Formula & Space group & Case & Theory & Remark & Calculated electronic band gap [eV] & observed \\
\hline
In3BN2P2 & P-4m2 & -1.5% biaxial strain in the (001) plane & r2SCAN & - & 0.00 & - \\
In2ZrF6 & P-3m1 & -1.2% biaxial strain in the (0001) plane & r²SCANh & - & 3.91 & - \\
wurtzite GaP & P63mc & -2.25% biaxial strain in the (11-20) plane & HSE06 & - & 1.71 & GaP (P63mc): band gap = 2.19 eV (nanostructure, film, 10 K, photoluminescence excitation) \\
PtS3TeZr & P3m1 & -1% biaxial strain in the (0001) plane & HSE06+D3(BJ) & - & 0.26 & - \\
Rh3Al & Pm-3m & - & r2SCAN & - & 0.00 & - \\
MgS2Te2Zn3 & C2 & +1.6% uniaxial strain along [100] & HSE06 & - & 2.62 & - \\
Cd2SSe & I41/amd & at 2 GPa & HSE03 & - & 0.48 & - \\
GePd & P213 & at 5 GPa & HSE06 & - & 0.00 & - \\
AgO2Sr & Cmmm & - & WC & - & 0.00 & - \\
SrYZn4 & Immm & - & HSE06 & - & 0.00 & - \\
Pb5S3Te2 & I-4m2 & - & MVS & - & 0.64 & - \\
half-Heusler BiDyPd & - & - & HSEsol & not the ground state & 0.00 & - \\
KS2Y & R-3m & - & LDA & - & 2.15 & KS2Y (R-3m): band gap = 4.01 eV (doped, band edge in photoluminescence excitation) \\
Cu4W & I4/mmm & - & LDA (VWN) & - & 0.00 & - \\
CaO3SSr3 & Amm2 & - & AM05 & - & 2.61 & - \\
CsAg2Cl3 & Immm & - & LDA & - & 1.35 & - \\
CaBe5P4 & P-3m1 & - & HSE06 & - & 1.12 & - \\
O8PbSi2Sn & P2/m & - & HSE06 & - & 2.53 & - \\
CaSe2Y & P4/mmm & - & SCAN+rVV10 & - & 0.00 & - \\
Al3Hf2Rh & R-3m & - & PBEsol & - & 0.00 & - \\
Mg2ORaS2 & Immm & - & HSE06 & - & 3.18 & - \\
BeS5Zn4 & I-4m2 & -1.2% biaxial strain in the (001) plane & HISS & - & 4.34 & - \\
La2O2S3Sr2 & C2/m & - & HISS & - & 3.64 & - \\
SrAgPO4 & I-4 & on the lattice of CaAgPO4 & PBE0 & - & 4.75 & - \\